Within GAM, NbOsSb [F4̄3m, no. 216] is found to have a volume per atom of 19.7 Å³/atom.
HfIrSi₂ [Pmn2₁, no. 31] was studied in PBEsol, where its volume per atom equals 15.0 Å³/atom.
Within r2SCAN, Ba₂CaH₆ [P3̄m1, no. 164] is found to have a volume per atom of 16.2 Å³/atom.
Pd₂SiGe₂ [Cm, no. 8] was studied in PET-OMat-S (machine-learned potential), where its volume per atom equals 18.1 Å³/atom.
Within r2SCAN+D3(BJ)+SOC, Nb₄Pt [Fmmm, no. 69] is found to have a volume per atom of 17.1 Å³/atom.
Within PET-OMat-S (machine-learned potential), SiC [C2/m, no. 12] is found to have a volume per atom of 10.9 Å³/atom. As measured, SiC (R3m) has a volume of 10.36 Å³/atom (diffraction).
Within MACE-MPA-0 (machine-learned potential), MgIn5O8 [F-43m] is found to have a volume per atom of 13.9 Å³/atom.
Within r2SCAN+rVV10, O [Cmcm] is found to have a volume per atom of 10.8 Å³/atom.